Computed values

* TiIrCoCu [F-43m]: MACE-MPA-0 (machine-learned potential) bulk modulus B 200 GPa
* Os4IrCoSi2 [P-4m2]: PET-OMat-S (machine-learned potential) C44 109.7 GPa, Voigt-Reuss-Hill Poisson ratio ν_VRH 0.352, v_L (polycrystal) 5.089 km/s, speed of sound (shear waves, polycrystal) 2.429 km/s, Debye temperature (elastic) 342.0 K
* MgScAl6 [P4/mmm], +1% biaxial strain in the (001) plane: DFT (r2SCAN) DOS near E_F (about ±0.2 eV) 0.384 states/eV per atom, mean in-plane stress σ_∥ (positive = tensile) 1.828 GPa
* KZnCoH6 [P312], on the lattice of RbZnCoH6: DFT (r2SCAN) G_H 15.98 GPa, Young's modulus (Voigt–Reuss–Hill average) 41.08 GPa, C11 90.47 GPa, C12 32.09 GPa, C13 5.86 GPa
* Ba2Al7Sn [P-4m2]: DFT-PBEsol formation enthalpy -0.26 eV per atom
* TiIrGe [Pnma]: LDA (VWN) DOS near E_F (about ±0.4 eV) 0.692 states/eV per atom
* Ag2SiO3 [P212121], -0.8% uniaxial strain along [010]: MACE-MPA-0+D3(BJ) (machine-learned potential) V/N 13.6 A^3/atom [experiment: unstrained Ag2SiO3 (P212121): volume 13.35 Å³/atom (diffraction)]
* TiFeSb [P63mc]: PBEsol+DMFT computed bandgap 0.00 eV